[DFT (r2SCAN)] CuHf5Sb3(10-10) surface (P6_3/mcm, no. 193): E_vac − EF = 4.19 eV
[DFT (r2SCAN)] InScTm(11-20) surface (P6_3/mmc, no. 194): E_vac − EF = 3.64 eV
[DFT (r2SCAN)] Y5AsS4(105) surface (Immm, no. 71): E_vac − EF = 2.41 eV
[DFT (r2SCAN)] LuNiO3 (Pnma), (111) surface: E_vac − EF = 5.98 eV
[DFT (r2SCAN)] Ga3Y(0001) surface (P6_3/mmc, no. 194): E_vac − EF = 3.92 eV
[DFT (r2SCAN)] Fe5DyB2(011) surface (Immm, no. 71): E_vac − EF = 3.39 eV
[r2SCAN+rVV10] CdPt2Sr2(101) surface (Immm, no. 71): E_vac − EF = 2.83 eV
[DFT (r2SCAN)] B2 ZrCo (Pm-3m), (211) surface: E_vac − EF = 3.61 eV
[r2SCAN+rVV10] Sb3Se2(10-14) surface (R-3m, no. 166): E_vac − EF = 4.76 eV
[r2SCAN+rVV10] C15 Bi2K(111) surface: E_vac − EF = 2.70 eV
[DFT (r2SCAN)] ZrNb3 (Immm), (013) surface: E_vac − EF = 3.62 eV
[DFT (r2SCAN)] Ni3Co5(110) surface (Cmmm, no. 65): E_vac − EF = 4.51 eV
[DFT (r2SCAN)] HoScOs (Pnma), (101) surface: E_vac − EF = 3.25 eV
[DFT (r2SCAN)] Fe3ZrGe2(210) surface (P2_1/m, no. 11): E_vac − EF = 4.52 eV
[DFT (r2SCAN)] Sn4Mn6YGe2(10-11) surface (P6/mmm, no. 191): E_vac − EF = 4.43 eV
[DFT (r2SCAN)] Ni2Si(114) surface (I4/mmm, no. 139), no spin: E_vac − EF = 4.94 eV [expt.: Ni2Si (Pnma): work function = 4.79 eV (polycrystal)]
[DFT (r2SCAN)] Sn3U(111) surface (Pm-3m, no. 221): E_vac − EF = 3.92 eV
[r2SCAN+rVV10] CsCl-type CaTl (Pm-3m), (110) surface: E_vac − EF = 3.34 eV
[r2SCAN+rVV10] Zr3Ag4Zn2 (Cccm), (150) surface: E_vac − EF = 4.65 eV
[DFT (r2SCAN)] Sn4Au4Ba3(114) surface (Immm, no. 71): E_vac − EF = 3.23 eV
[DFT (r2SCAN)] GaIr2SrSi(100) surface (P4/nmm, no. 129): E_vac − EF = 3.74 eV
[DFT (r2SCAN)] GaTi3C(150) surface (Cmcm, no. 63): E_vac − EF = 3.76 eV
[DFT (r2SCAN)] MnP-type IrSi(001) surface: E_vac − EF = 4.83 eV [expt.: IrSi (Pnma): work function = 5.08 eV (photoemission in UHV)]
[r2SCAN+rVV10] La4Cu2O (I4/mmm), (101) surface: E_vac − EF = 2.73 eV
[DFT (r2SCAN)] Ti6C5(0001) surface (P-3m1, no. 164): E_vac − EF = 3.58 eV
[DFT (r2SCAN)] In6Ni3La(012) surface (Pmmn, no. 59), no spin: E_vac − EF = 4.05 eV
[DFT (r2SCAN)] Zr5HfSi4(210) surface (P4/m, no. 83): E_vac − EF = 3.75 eV
[DFT (r2SCAN)] ZnPd5Mn2(010) surface (Pbam, no. 55): E_vac − EF = 4.40 eV
[DFT (r2SCAN)] Sc4SbS3(10-12) surface (P6_3/mmc, no. 194): E_vac − EF = 3.65 eV
[DFT (r2SCAN)] TiW2Re (F-43m), (210) surface: E_vac − EF = 4.21 eV
[DFT (r2SCAN)] LiHfAu4 (C2/m), (20-1) surface: E_vac − EF = 3.69 eV
[DFT (r2SCAN)] Pr2Pt4Al3 (Cmce), (041) surface: E_vac − EF = 3.63 eV